First-principles data

Compound; Symmetry; Case; Method; Remark; Result; observed
Ti2C; P-3m1; -; r2SCAN+SOC; -; volume 13 Å³/atom; -
SnIrCa; P4/nmm; -; DFT-HSE06; without LO-TO splitting; highest zone-center phonon frequency 208 cm-1; -
ZrNbC; P3m1; -; DFT-PBEsol; -; "resistivity times mean free path, ρλ (in the basal plane) 8.685 10⁻¹⁶ Ω m²; resistivity times mean free path, ρλ (along c) 11.06 10⁻¹⁶ Ω m²"; -
Mg3K2SiP4; C222; -; PET-OMat-S (machine-learned potential); -; "shear modulus (Hill average) 12.87 GPa; Young's modulus (Hill average) 33.18 GPa; Poisson's ratio (Hill average) 0.289; longitudinal speed of sound in a polycrystal 4.617 km/s; transverse speed of sound in a polycrystal 2.515 km/s; elastic Debye temperature 286.6 K"; -
AgK4Cl5; R-3m; -; PBEsol0; -; "elastic constant C33 33.83 GPa; elastic constant C44 14.20 GPa; Poisson's ratio (Hill average) 0.358; longitudinal speed of sound in a polycrystal 3.593 km/s; transverse speed of sound in a polycrystal 1.691 km/s; elastic Debye temperature 187.1 K"; -
zircon-type VScO4; -; P = 6 GPa; DFT-PBEsol; -; static dielectric constant 16; -
V; Im-3m; -; MEAM (force field); -; volume 14 Å³/atom; volume = 13.78 Å³/atom (diffraction)
Sn2Li3NaO6; P1; -; HISS; -; calculated band gap 4.9 eV; -